Calculated properties

We ran EAM (force field) on NiPt2Fe (Cmmm, #65) (+2% biaxial strain in the (001) plane, other dimensions held) and found that its energy difference ΔE with respect to the unstrained lattice is 14.01 meV/atom and its average in-plane stress (tensile positive) is 8.532 GPa. When AlGaO3 (R32, #155) (at 7.5 GPa) is calculated with PBE, the lattice constant a is 4.891 Å, the lattice parameter c is 13.20 Å, the ρ_calc is 5.270 g/cc, the average nearest-neighbour interatomic distance is 1.894 Å, the distance from aluminum to the closest atom in its first coordination shell is 1.867 Å and the distance from Al to its farthest first-shell neighbor is 1.978 Å. We ran PBE on Sn2AuPd (P-3m1, #164) (+1% uniaxial strain along [0001]) and found that its calculated band gap is 0.00 eV. When Ba2YNbO6 (Fm-3m) (-1.5% uniaxial strain along [111]) is calculated with PBEsol, the energy difference ΔE with respect to the unstrained lattice is 1.903 meV/atom and the uniaxial stress σ (positive in tension) is -2.689 GPa. When Co3Ir3W2 (Amm2, #38) is calculated with PBEsol, the E_f is -0.22 eV per atom. When ScLuSi2O7 (C2, #5) is calculated with PW91, the electron band mass is 2.33 mₑ. As measured, unstrained GaInO3 (β-Ga2O3 type, C2/m) has a band gap of 3.3 eV (approximate). We ran HSE06@PBE on GaInO3 (R-3, #148) (-1.6% biaxial strain in the (0001) plane) and found that its calculated band gap is 3.45 eV. We ran MACE-MPA-0 (machine-learned potential) on gamma-VH2 (Fm-3m, #225) and found that its shear modulus (VRH average) is 74.94 GPa, its Hill Young's modulus E_H is 199.6 GPa, its single-crystal elastic constant C11 is 301.9 GPa, its single-crystal elastic constant C12 is 146.1 GPa, its single-crystal elastic constant C44 is 73.00 GPa and its ν (Hill average) is 0.332. We ran PBEsol on PbBaF6 (R-3m, #166) and found that its shear modulus (VRH average) is 19.84 GPa, its Hill Young's modulus E_H is 52.79 GPa, its single-crystal elastic constant C11 is 80.60 GPa, its single-crystal elastic constant C12 is 40.36 GPa and its single-crystal elastic constant C13 is 28.29 GPa. We ran r2SCAN on InAg2Mg (Fm-3m, #225) and found that its electronic DOS in a window of about ±0.2 eV centered on the Fermi energy is 0.195 states/eV per atom and its average Fermi velocity is 14.94 10⁵ m/s. When VHfO4 (Cmmm, #65) is calculated with PBEsol, the electronic DOS in a window of about ±0.2 eV centered on the Fermi energy is 0.594 states/eV per atom, the near-E_F spin polarization is 100 % and the largest local magnetic moment (spin contribution) is 0.833 μB. When unstrained Na2O (Fm-3m) is measured, the volume is 14.25 Å³/atom (diffraction). When Na2O (Pnma, #62) (+3% uniaxial strain along [100]) is calculated with PBE, the average volume per atom is 13.9 Å³/atom.